DFT results

| formula | symmetry | case | theory | remark | result | lab value |
|---|---|---|---|---|---|---|
| Ti | Im-3m | - | revTPSS | - | volume 16.8 Å³ per atom | volume 17.68 Å³/atom (298 K, diffraction) |
| InGaO3 | Cm | -3% biaxial strain in the (100) plane | PET-OMAD-S (machine-learned potential) | - | E_strained − E_unstrained 12.88 meV/atom; average in-plane normal stress (+ tensile, − compressive) -5.651 GPa | - |
| tetragonal CaZn2Ge2 | #129 | - | LDA (VWN) | - | calculated bandgap 0.00 eV | - |
| hexagonal MoNb2N3 | #189 | - | PET-OMAD-S (machine-learned potential) | - | ΔEf -1.02 eV/atom | - |
| orthorhombic AgGaOS | #25 | -3.6% biaxial strain in the (010) plane | PET-MAD-S 1.6 (machine-learned potential) | - | volume 16.5 Å³ per atom | - |
| alpha-GeSe | Pnma | -1.6% biaxial strain in the (100) plane | HSE06@PBE | - | calculated bandgap 0.72 eV | unstrained GeSe (orthorhombic, Pnma): band gap 1.16 eV |
| orthorhombic Cs4Ge3S3 | #42 | - | SCAN | doubtful | near-Fermi-level density of states (DOS, window half-width ≈ 0.2 eV) 0.267 states/eV per atom | - |
| chalcopyrite MgSiAs2 | I-42d | - | SevenNet-0 (machine-learned potential) | - | volume 24.1 Å³ per atom | - |
| tetragonal PbTiO3 | P4mm | - | GGA-PBEsol | - | lattice constant a 3.875 Å; c 4.191 Å; crystallographic density Dx 7.997 g/cc; mean NN distance 1.999 Å; minimum nearest-neighbour distance for Pb 2.509 Å | a = 3.896, c = 4.136 Å (tetragonal perovskite type), density 7.999 g/cm³ (tetragonal, single crystal) |
| zinc-blende SiGe | - | - | revTPSS | - | volume 21.5 Å³ per atom | - |
| monoclinic Ge4STe3 | #6 | +0.75% biaxial strain in the (001) plane | HSE06@PBE | doubtful: the k-points may have missed a band edge, or a crossing of bands | calculated bandgap 0.74 eV | - |
| trigonal GaAl2AsSb2 | #156 | - | AM05 | - | volume 27.1 Å³ per atom | - |
| Al2SeS | P3m1 | - | PET-MAD-S 1.6+D3(BJ) (machine-learned potential) | - | volume 23.3 Å³ per atom | - |
| hexagonal indium nitride (InN) | #194 | - | PBEsol+SOC | - | calculated bandgap 0.00 eV | InN (P63mc): band gap 0.7 eV (approximate) |
| TaSiC2 | P3m1 | P3m1 order with 12% unlike pairs | GGA-PBEsol | - | ΔEf -0.03 eV/atom | - |
| Cr3Si | Pm-3n | -1% biaxial strain in the (110) plane | PET-OMat-S (machine-learned potential) | - | E_strained − E_unstrained 3.510 meV/atom; average in-plane normal stress (+ tensile, − compressive) -4.997 GPa | - |
| ZnGe3O7 | C2 | - | GGA-PBEsol | - | average electron effective mass 0.26 m0 | - |
| tetragonal ZnPb3O4 | #99 | on the lattice of ZnSn3O4 | DFT-LDA | - | hole conductivity effective mass (directional harmonic mean) 0.737 m0 | - |
| cubic calcium chloride (CaCl2) | #225 | +1% biaxial strain in the (001) plane | GW (G₀W₀@PBE) | - | calculated lowest direct band-gap energy E_dir 7.738 eV | unstrained CaCl2 (Pnnm): band gap 10.5 eV (single crystal, XPS and quantum yield) |
| rhombohedral In3Al2As3Bi2 | #160 | - | PET-OMat-S (machine-learned potential) | - | GH 20.82 GPa; modulus of elasticity (Hill average) 53.76 GPa; νH 0.291; vL (polycrystal) 3.563 km/s; polycrystalline transverse sound velocity 1.933 km/s; elastic Debye temperature θD 204.3 K | - |
| orthorhombic Co2PtNi | #65 | - | EAM (force field) | - | volume 11.8 Å³ per atom | - |
| cubic Co3TlN | #221 | - | PET-OMat-S (machine-learned potential) | - | ΔEf 0.14 eV/atom | - |
| trigonal Ag3Cu4Al3 | #156 | +1.5% biaxial strain in the (0001) plane | r²SCAN | doubtful | E_strained − E_unstrained 3.610 meV/atom | - |
| orthorhombic PdNiGeSi | #31 | - | GGA-PBEsol | - | crystallographic density Dx 7.942 g/cc; mean NN distance 2.363 Å; lattice constant a 3.408 Å; b 5.503 Å; c 5.928 Å; mean Pd-site bond distance (CN = 10) 2.615 Å | - |
| CdSnI4 | - | 2D slab | SCAN | doubtful: it includes the strain energy of another functional's geometry | ΔEf -0.72 eV/atom | - |
| ZnSiO3 | C2/m | - | GGA-PBE | - | volume 9.8 Å³ per atom | ZnSiO3 (C2/c): volume 11.05 Å³/atom (diffraction) |
| AuBiO2 | P3m1 | - | GGA-PBEsol | - | volume 17.3 Å³ per atom | - |
| monoclinic Ti3SiS8 | #12 | - | SevenNet-0 (machine-learned potential) | without LO-TO splitting | maximum zone-center phonon frequency (no LO-TO splitting) 385 1/cm | - |
| arsenic triselenide (As2Se3) | - | 2D slab, +0.8% uniaxial strain along a shortest lattice vector | HSE06@PBE | - | calculated lowest direct band-gap energy E_dir 2.462 eV | - |
| Cd5S2Se2Te | I-4m2 | +0.75% biaxial strain in the (100) plane | Stillinger-Weber (force field) | - | volume 27.9 Å³ per atom | - |
| tetragonal Ga2Al3As5 | #119 | +1.6% biaxial strain in the (001) plane, other dimensions held | GGA-PBE | - | average electron effective mass 0.06 m0 | - |
| monoclinic TiMo2SnS8 | #12 | +0.8% biaxial strain in the (001) plane | r²SCAN | - | calculated bandgap 0.00 eV | - |